| Formula | Symmetry | System | Theory | Remark | Result | experiment |
|---|---|---|---|---|---|---|
| tetragonal MgHg4Te5 | I-4, #82 | - | r²SCAN+rVV10 | - | volume 34.4 Å^3/atom | - |
| ThHS | I4/mmm | - | r²SCAN+rVV10 | the magnetic order is undecided | maximum local magnetic moment 0.18 μB; net magnetization 0.11 T; absolute value of the spin polarization at EF 18 %; energy gain of the FM state over the most stable alternative spin configuration 0.0 meV per magnetic atom | - |
| rhombohedral Bi4Te3S3 | R3m, #160 | - | HSE06 with spin-orbit coupling | - | calculated VBM–CBM gap 0.00 eV | Bi2Te1.5S1.5 (alloy, R-3m): band gap 0.2 eV (ARPES at 10-80 K) |
| RbSnIO6 | P6322 | - | r2SCAN | - | ρ 4.61 g cm⁻³; decomposition energy (negative if stable) 25 meV per atom; E_coh 3.63 eV atom⁻¹ | - |
| TiGaAl2 | I4/mmm | - | r2SCAN | - | formation energy -0.44 eV atom⁻¹ | - |
| monoclinic Pt2Se3 | C2/m, #12 | - | r2SCAN | - | formation energy -0.28 eV atom⁻¹ | - |
| rhombohedral Rh3InSnSe2 | R-3m, #166 | - | r²SCAN+rVV10 | - | decomposition energy (negative if stable) 2 meV per atom; E_coh 4.64 eV atom⁻¹ | - |
| MgTi16Fe15 | Fm-3m | - | r2SCAN | - | formation energy -0.17 eV atom⁻¹ | - |
| tetragonal LiNiVO4 | P4122, #91 | - | r²SCAN+U | - | ρ 4.36 g cm⁻³; decomposition energy (negative if stable) -7 meV per atom | LiNiVO4 (spinel, Fd-3m): density 4.328 g/cm³ (X-ray density) |
| cubic Ba6ZrO8 | Fm-3m, #225 | - | G0W0@r²SCAN, before the exciton | - | calculated G0W0 band gap without excitonic effects 4.42 eV | - |
| orthorhombic BaIn2Se4 | Fddd, #70 | - | HSE06 | - | calculated Eg (direct) 2.67 eV; calculated electronic band gap Eg with SOC included 2.53 eV | band gap 2.62 eV (single crystal, 11 K, optical energy gap) |
| GaMoO3 | P21/m | - | r²SCAN+U+rVV10 | - | calculated VBM–CBM gap 2.19 eV | - |
| Ag8Hg3MnGe4O16 | Imm2 | - | r2SCAN | - | ρ 7.28 g cm⁻³; E_coh 3.66 eV atom⁻¹; DOS at the Fermi level 0.06 per eV per atom | - |
| orthorhombic CaHf3N4 | Cmmm, #65 | (021) face | r2SCAN | on (021), O next to Hf, H to N | final-state energy for H2O dissociation onto adjacent sites (r2SCAN) -1.52 eV | - |
| Cu16Fe8SbSi7Se32 | C2 | - | r2SCAN | - | bulk modulus 69 GPa | - |
| trigonal Ho2O2Se | P-3m1, #164 | - | r²SCAN+rVV10 | - | ρ 8.76 g cm⁻³; decomposition energy (negative if stable) -102 meV per atom | - |
| LiNdO2 | P21/c | - | HSE06 | - | formation energy -2.87 eV atom⁻¹ | - |
| ZrTi2C2 | R-3m | (01-18) surface | r2SCAN | - | vacuum work function 3.47 eV | - |
| betaII-Li2ZnSiO4 | - | - | a calculation of effective masses (r²SCAN on HSE06's structure, without spin-orbit coupling) | - | energy separation between the CBM and the opposite-spin conduction band edge 0.00 eV; interband spacing to the next-higher band at the electron band edge 2.72 eV; minimum splitting between the top two valence bands near the VBM 0.10 eV; minimum eigenvalue of the hole effective-mass tensor 2.22 m_0; highest hole effective mass in any crystal direction 22.78 m_0; splitting between the spin-up and spin-down valence band maxima 0.00 eV | - |
| double perovskite Ba2LuSbO6 | - | - | r2SCAN | - | formation energy -2.96 eV atom⁻¹ | - |
| monoclinic NiPt3Si4 | P21/m, #11 | temperature: 1600 | PET-MAD | - | thermal expansion anisotropy (α_max − α_min along the cell axes) from 300 K to 1600 K in MD with a universal potential 12.8 10⁻⁶/K | - |
| Ga14AlTiO24 | P1 | - | r2SCAN | - | volume 10.5 Å^3/atom | - |
| Zr2N2S | P63/mmc | - | HSE06 | - | formation energy -1.89 eV atom⁻¹ | - |
| tetragonal Rb2HgSnSe4 | I-42m, #121 | - | r²SCAN+rVV10 | - | volume 30.0 Å^3/atom | - |